Computed values

At the PBEsol level, orthorhombic RuCo4Al4Si in Amm2 shows a volume of 11.5 Å³ per atom.
At the rVV10 level, monoclinic In6Ga2TeSe7 in Cm shows a volume of 30.3 Å³ per atom.
At the r²SCAN+rVV10 level, SnSb2Te4 in C2/m shows a volume of 32.8 Å³ per atom. Experiment gives SnSb2Te4 (R-3m) a volume of 31.94 Å³/atom (diffraction).
At the SevenNet-0 (machine-learned potential) level, tetragonal Hf2MnIr2PtAl2 in P-4m2 shows a volume of 15.7 Å³ per atom.
At the MACE-MPA-0 (machine-learned potential) level, Ta3Mo13 in Pm-3m shows a volume of 16.1 Å³ per atom.
According to r2SCAN, cubic BeCd3Se4 in P-43m has a volume of 25.5 Å³ per atom.
At the PBEsol level, Sr2Pt2Al3 in C2/m shows a volume of 21.7 Å³ per atom.
According to PBEsol, InGeTe3 in P21/m has a volume of 29.9 Å³ per atom.